Ti2RhPtAl2 (P-6m2) / MS-PBEl / DOS near E_F (about ±0.2 eV): 0.604 states/eV per atom
AuAgCl6 (P312), shear strain of +3.38% between the [0001] and [1-100] directions / HSE06 / computed minimum direct band gap: 0.924 eV
Ga2Al2PAs3 (Cm) / r2SCAN / computed minimum direct band gap: 1.389 eV
Sn2SeTe (Pmmn) / WC / DOS near E_F (about ±0.2 eV): 0.151 states/eV per atom
rock-salt ScSb / PBEsol / bulk modulus K: 72 GPa; vs experiment: bulk modulus 58 GPa
BaRh2GaAs (I4mm), +1% biaxial strain in the (100) plane, other dimensions held / r2SCAN / average nearest-neighbour interatomic distance: 2.637 Å / min. Rh–1NN distance: 2.423 Å / d_max from Rh to its first coordination shell: 2.465 Å
Zn5S3Te2 (I-4m2) / PET-MAD-S 1.6 (machine-learned potential) / lowest zone-center optical phonon frequency (negative if imaginary): 47.82 1/cm / mean phonon thermal conductivity κ_ph at a temperature of 300 K: 9.851 W/m-K / κ_L perpendicular to c at 300 K: 11.71 W/m-K / orientation-averaged phonon thermal conductivity at 300 K for isotopically pure material: 10.22 W/m-K
CoB (Cmcm) / HISS / volume per atom: 7.4 Å³ per atom; vs experiment: CoB (Pnma): volume 7.86 Å³/atom (diffraction)